Calculations on trigonal GaInCu$_{2}$O$_{4}$ (space group P$\bar{3}$m1, No. 164) with GGA-PBEsol (remark: doubtful) yield a hole effective mass (harmonic mean over directions) of 2.850 m0.
With LDA, we obtain for orthorhombic MnSe (space group Pmc2$_{1}$, No. 26) (under uniaxial strain of -3% in the [100] direction) a cell volume per atom of 21.3 Å³ per atom. Experiment gives unstrained MnSe (P63mc) a volume of 24.70 Å³/atom (diffraction).